Computed values

## Rb2PtSi2 [#164]
PBE results
volume: 41.9 Å³ per atom

## Ge3N4 [P31c], -2.4% biaxial strain in the (0001) plane, other dimensions held
HSE06@PBE results
calculated band gap: 4.31 eV

## Zr2Fe3Ga [#194], biaxially strained by +1.6% in the (10-10) plane
PBEsol results
lattice constant c: 8.183 Å
density: 7.983 g/cm³
mean distance to the nearest neighbour: 2.569 Å
shortest distance from Fe to its first shell of neighbours: 2.379 Å
longest distance from Fe to its first shell of neighbours: 2.941 Å
strain normal to the (10-10) plane: -1.054 %

## ordered W0.5Mo0.5Se2, 2D sheet, under an in-plane biaxial strain of +2%
SCAN results
electron affinity: 4.18 eV

## Sr2OSe [#166]
PBE results
static permittivity: 21.4

## alpha-gallium orthophosphate
PBEsol results
remark: doubtful: it includes the strain energy of another functional's geometry
energy relative to the C2221 structure: -9.02 meV/atom

## rock-salt barium sulphide [#225]
GW (G₀W₀@PBEsol) results
calculated band gap: 3.55 eV
measured: band gap 3.88 eV

## ordered AlAs0.25P0.75 [#215]
GW (G₀W₀@PBE) results
calculated smallest direct gap: 1.942 eV